Calculated properties

Crystal, Space group, Functional, Result, expt.
AgAlCd2Te4, I-4, DFT-HSE06, computed Eg^dir 1.70 eV; computed band gap with SOC 1.44 eV, -
K2Se5Sn2, C2/c, DFT-HSE06, computed Eg^dir 1.83 eV; computed band gap with SOC 1.63 eV, -
ZnInGaTe4, I-4, HSE06+D3, computed Eg^dir 1.88 eV; computed band gap with SOC 1.47 eV; density 5.96 g/cm³; ΔE vs. competing phases 0 meV/atom, -
Br4GeMg, R-3m, HSE06+D3, computed Eg^dir 3.33 eV; computed band gap with SOC 3.11 eV; density 4.26 g/cm³; ΔE vs. competing phases 15 meV/atom, -
defect chalcopyrite CdAl2Se4, I-4, DFT-HSE06, computed Eg^dir 3.08 eV, "optical gap 2.95 eV (assuming a direct transition, at room temperature, by optical transmittance and reflectance, on a single crystal)"
Bi3SbSe3, P2_1/m, DFT-HSE06, computed Eg^dir 0.76 eV, -
calcium wolframate, I4_1/a, DFT-HSE06, computed Eg^dir 5.66 eV, -
N2SrTi, P4/nmm, DFT-HSE06, computed Eg^dir 1.96 eV; computed band gap with SOC 1.94 eV, "band gap 1.63 eV (polycrystal, optical absorption edge)"
Br6Ga2Sn, R3, HSE06+D3, computed Eg^dir 3.16 eV; computed band gap with SOC 3.09 eV; density 4.27 g/cm³; ΔE vs. competing phases 22 meV/atom, -
HgMg2Te3, Imm2, DFT-HSE06, computed Eg^dir 2.04 eV; computed band gap with SOC 1.78 eV, -
bismuth orthoarsenate, I4_1/a, DFT-HSE06, computed Eg^dir 4.57 eV, -
Li3Bi5(PO4)6, R3, DFT-HSE06, computed Eg^dir 5.34 eV; computed band gap with SOC 4.34 eV; density 5.25 g/cm³; ΔE vs. competing phases 69 meV/atom, -